DFT results

Formula & Space group & Case & experiment & Theory & Remark & Computed lowest direct band-gap energy E_dir [eV] \\
\hline
HfSiC2 & P3m1 & - & - & HSE06@PBE & - & 1.668 \\
Sc2MgO4 & R3m & - & - & GGA-PBEsol & - & 3.297 \\
cubic K2SiF6 & Fm-3m & +1% isotropic strain within the (001) plane & unstrained K2SiF6 (Fm-3m): optical gap = 9.6 eV (powder, 7.3 K, exciton peak in synchrotron VUV luminescence excitation spectrum) & B3LYP & - & 9.500 \\
K2HF & P4/mmm & under biaxial strain of +3% in the (110) plane, other dimensions fixed & - & GW (G0W0 from PBE) & - & 7.173 \\
TiO2 & Pnma & -1.5% biaxial strain in the (001) plane & unstrained TiO2 (anatase, I41/amd): smallest direct gap = 3.5 eV & GFN1-xTB (tight binding) & doubtful: it relaxed to a cell whose proportions differ from the given one's by over 8% & 2.221 \\
GeSb2O6 & P-31m & - & - & GGA-PBEsol & - & 1.853 \\
perovskite NaZnF3 & - & +1.5% isotropic strain within the (001) plane & - & HSE06@PBE & - & 6.316 \\
InGaN2 & P-4m2 & - & In0.5Ga0.5N (alloy, wurtzite, P63mc): band gap = 1.75 eV (film, 295 K, optical absorption) & HSE06@PBE & - & 1.350 \\